* hafnium disulphide, Ti substitutional on Hf (TiHf) in a sheet, 6.25% Ti: sX-LDA calculated largest spacing between adjacent energy levels near the Fermi level 1.403 eV, calculated E_gap (HOMO-LUMO) 1.403 eV
* orthorhombic magnesium germanium nitride (space group Pna2_1, No. 33), vanadium substitutional on Ge, 1 in 8: HSE06 calculated largest spacing between adjacent energy levels near the Fermi level 2.757 eV, calculated E_gap (HOMO-LUMO) 2.757 eV, net spin magnetic moment per cell 1 μB, maximum spin magnetic moment on a single atom 0.821 μB [experiment: MgGeN2 (Pna21): band gap = 4.28 eV (film, optical transmittance)]
* MgCo2V2O8 (space group C2/m), Sn substituting for V, 1 in 4: r2SCAN+rVV10 calculated largest spacing between adjacent energy levels near the Fermi level 0.423 eV, calculated E_gap (HOMO-LUMO) 0.176 eV
* half-Heusler TiPtGe (space group F-43m), Y substituting for Ti, 1 in 8: PBEsol calculated largest spacing between adjacent energy levels near the Fermi level 0.763 eV, calculated E_gap (HOMO-LUMO) 0.000 eV
* Ge2Bi2S2Te3 (space group R3m, No. 160): HSE06 calculated largest spacing between adjacent energy levels near the Fermi level 0.771 eV, calculated E_gap (HOMO-LUMO) 0.771 eV
* half-Heusler LiZnAs (space group F-43m): HSE06 calculated largest spacing between adjacent energy levels near the Fermi level 1.599 eV, calculated E_gap (HOMO-LUMO) 1.599 eV [experiment: band gap = 1.51 eV]
* RbC (space group Pnma, No. 62): HSE06 calculated largest spacing between adjacent energy levels near the Fermi level 4.878 eV, calculated E_gap (HOMO-LUMO) 4.878 eV
* Sc3In2Al3N8 (space group R3m, No. 160): HISS calculated largest spacing between adjacent energy levels near the Fermi level 2.511 eV, calculated E_gap (HOMO-LUMO) 2.511 eV